Computed values

According to r²SCAN, NiPt₃S₄ (P4₂/m, tetragonal) has an atomic volume of 17 Å³ per atom. At the r2SCAN+U level, rutile CrO2 (P42/mnm) shows an atomic volume of 9 Å³ per atom. Experiment gives it a volume of 9.50 Å³/atom (diffraction). At the r2SCAN+U level, O1-NiO2 (P-3m1) shows an atomic volume of 10 Å³ per atom. At the r²SCAN level, Sc₂TiN₃ (C2/m, monoclinic) shows an atomic volume of 11 Å³ per atom. According to r2SCAN+rVV10, Cs₂BaCdBi₂ (Pmc2₁, orthorhombic) has an atomic volume of 41 Å³ per atom. At the r²SCAN level, YTaRu3OsSn2 (Pmm2) shows an atomic volume of 17 Å³ per atom. According to r²SCAN, Ni₈Pt (Immm, orthorhombic) has an atomic volume of 11 Å³ per atom. According to r2SCAN+U, Zn₂FeF₆ (C2/m, monoclinic) has an atomic volume of 12 Å³ per atom. According to HSE06+D3, WCl₃ (P-62m, hexagonal) has an atomic volume of 24 Å³ per atom. According to r²SCAN, TiVAlN (P6₃mc, hexagonal) has an atomic volume of 12 Å³ per atom. According to HSE06, Ca₂GeO₄ (Pnma, orthorhombic) has an atomic volume of 15 Å³ per atom. In the lab, it shows a volume of 14.46 Å³/atom (295 K, diffraction). According to r²SCAN, P4Se3 (R3m) has an atomic volume of 29 Å³ per atom.